* Fe (Im-3m), spins alternating (001) planes: RPBE total magnetic moment per atom 0.00 μB/atom [measured: Fe (Im-3m): saturation moment per atom = 2.22 μB (magnetization)]
* CrVO3 (R3c, rhombohedral): rev-vdW-DF2 total magnetic moment per atom 1.00 μB/atom
* Fe5B2Sn (I4/mcm, tetragonal): PBEsol total magnetic moment per atom 1.09 μB/atom
* Ni6SnO8 (Cc, monoclinic): r2SCAN total magnetic moment per atom 0.00 μB/atom
* Na2CoMnO4 (I-4m2): PW91 total magnetic moment per atom 0.73 μB/atom
* CsLiCoF4 (P4/mmm, tetragonal), pressure: 4.5 GPa: r2SCAN (remark: doubtful) total magnetic moment per atom 0.14 μB/atom
* Co3GeSnS2 (R-3m): PBEsol total magnetic moment per atom 0.07 μB/atom
* Sr2Mn3Au6 (C2/c): PBE total magnetic moment per atom 0.00 μB/atom